{"compound": "Ag5Pb2O6", "space_group": "P-31m", "experiment": "volume 15.03 Å³/atom (diffraction)", "method": "vdW-DF-C09", "cell volume per atom [Å³ per atom]": 15.3}